With DFT (LDA), we obtain for neutral V(S) (next to 2 Ge and 1 Sn) in a sheet of Sn2GeS2Se4 (27-atom supercell) (remark: doubtful) an ionization energy of 5.66 eV.
Calculations on MgCd2O3 (P3m1) with MACE-MPA-0 (machine-learned potential) yield an atomic volume of 15.4 Å³/atom.
Calculations on CdHg4Te5 (I-4m2, tetragonal) with SevenNet-l3i5 (machine-learned potential) (remark: without LO-TO splitting) yield an ω_max(Γ) of 134 cm-1. In experiments on Hg0.8Cd0.2Te (alloy, F-43m), the highest zone-centre phonon is 151.5 cm⁻¹ (film, 300 K, far-infrared reflectivity).
With DFT-PBE, we obtain for Rb2CaZnBr6 (Fm-3m, cubic) a formation enthalpy of -1.63 eV/atom.
Calculations on La2Ni4Si3Ge (Amm2, orthorhombic) with PET-OMat-S (machine-learned potential) yield an atomic volume of 16.6 Å³/atom.
Calculations on a nanosheet of orthorhombic thallium iodide (3-layer) with rev-vdW-DF2 yield a mean nearest-neighbour distance of 3.313 Å, a distance between the outermost atomic planes of 16.52 Å and an average interlayer spacing of 6.459 Å.
Calculations on CuAu-ordered GaAlAs2 with DFT-r2SCAN yield an atomic volume of 22.8 Å³/atom.
Calculations on VTiTaC3 (110) (I4mm, tetragonal) (slab thickness = 4.3 Å) with DFT-PBEsol yield a work function of 3.71 eV.
Calculations on ScInGaN3 (P3m1, trigonal) with DFT-PBEsol yield a lattice parameter along the a axis of 3.167 Å, a cell parameter along the c axis of 7.641 Å, a D_calc of 6.791 g cm⁻³, a mean nearest-neighbour distance of 2.206 Å and a minimum distance between any two atoms of 2.168 Å.
With HSEsol, we obtain for trigonal tellurium (0001) (P3121, trigonal) (slab thickness = 5.9 Å) an ionization energy of 6.01 eV. Experimentally, Te (P3121) has an ionisation energy of 4.9 eV (photoemission threshold).
Calculations on TiSnS4 (110) (Imma, orthorhombic) (slab thickness = 7.5 Å) with DFT-HSE06 yield a calculated bandgap energy of 1.40 eV.
Calculations on the (110) surface of β-cristobalite SiO2 (I-42d) (10.6 Å film) with DFT-r2SCAN yield a surface energy per unit area of 2.20 J/m^2. In the lab, SiO2 (amorphous) shows a mean surface energy of 0.26 J/m² (296 K, total surface energy (enthalpy), heat of solution).
Calculations on Al5P2As3 (100) (Imm2, orthorhombic) (slab thickness = 4.0 Å) with PBE+D4 yield an ionization energy of 5.96 eV.
Calculations on neutral V(Se) in Pb3S2Se (I4/mmm, tetragonal) (30-atom supercell) with PBE0@PBE (remark: doubtful) yield a calculated largest energy gap near the Fermi level of 1.113 eV.
With DFT (LDA), we obtain for Na (Im-3m) (remark: doubtful) a density of states within about 0.4 eV of the Fermi energy of 0.502 states/eV per atom.
With DFT-PBEsol, we obtain for PbCdTe2 (R-3m, rhombohedral) a bulk modulus of 49 GPa.
With DFT-PBE, we obtain for Ga(Ge) in magnesium germanium nitride (P3m1, trigonal) (at a (0001) biaxial strain of -0.5% (ordered structure's axes), site fraction 1/9) a lattice parameter along the a axis of 3.228 Å, a cell parameter along the c axis of 5.436 Å, a mean shortest interatomic distance from the doping site of 1.867 Å and an atomic volume change ΔΩ/Ω0 of 0.276 %.
Calculations on Ta2V3CN4 (110) (I4/mmm, tetragonal) (slab thickness = 8.4 Å) with DFT-PBEsol yield a work function of 3.47 eV.
Calculations on the (11-20) surface of HfWCN (P3m1) (4.5 Å film) with DFT-PBEsol yield a density of states within about 0.2 eV of the Fermi energy of 0.802 states/eV per atom.
With DFT-PBEsol, we obtain for As(Te) in rhodium ditelluride (Pa-3, cubic) (site fraction 1/16) a ΔE_sub of -0.05 eV.
Calculations on a neutral Nb vacancy in A15 Nb3Ge (Pm-3n) (32-atom cell, Nb-rich) with PET-OMat-S (machine-learned potential) yield a formation energy E_f of 1.92 eV.
With PBE+D3(BJ), we obtain for a neutral Se-on-S antisite in Ga4Se3S (P3m1) (32-atom cell) a mean outward relaxation of the nearest neighbours around the defect of 0.036 Å and a largest displacement of a host atom of 0.037 Å.
With DFT-PBEsol, we obtain for the (100) surface of TaNbAsP (Imm2) (5.0 Å film) a density of states within about 0.2 eV of the Fermi energy of 0.702 states/eV per atom.
With DFT-PBEsol, we obtain for In4PNAs2 (Pm, monoclinic) a density of states within about 0.4 eV of the Fermi energy of 0.152 states/eV per atom and a formation energy referenced to the R3m phases of In2PAs and In2NAs of 23.21 meV atom⁻¹.
Calculations on Mg6ZnCdO8 (Cm, monoclinic) with MACE-MPA-0 (machine-learned potential) yield a bulk modulus of 111 GPa.
With DFT-PBEsol, we obtain for PtNiGe2 (Pmn21, orthorhombic) an atomic volume of 14.8 Å³/atom.
Calculations on RhPb2 (101) (I4/mcm, tetragonal) (slab thickness = 11.0 Å) with WC yield a density of states within about 0.2 eV of the Fermi energy of 0.646 states/eV per atom.
With DFT-PBEsol, we obtain for a film, in (100) orientation, of titanium monosilicide (t ≈ 13 Å, outermost Si atoms replaced with Cu) a work function of 3.12 eV.
Calculations on Hf3TiN4 (Pm-3m, cubic) with DFT-r2SCAN yield a density of states within about 0.4 eV of the Fermi energy of 0.353 states/eV per atom.
With DFT-HSE06, we obtain for the (110) surface of zinc-blende HgSe (F-43m) (10.9 Å film) a calculated min. direct gap of 1.014 eV. As measured, bulk HgSe (F-43m) has a band gap of 0.0 eV (zero-gap material).
With DFT (LDA), we obtain for rocksalt holmium nitride (001) (slab thickness = 4.8 Å) (remark: doubtful: it includes the strain energy of another functional's geometry) a surface energy per unit area of 1.39 J/m^2.
With optB88-vdW, we obtain for C substituting for N in Si2N2O (Cmc21) (1 in 12) a net spin magnetisation per cell of 1 Bohr magnetons and a maximum atom-resolved spin moment of 0.578 Bohr magnetons.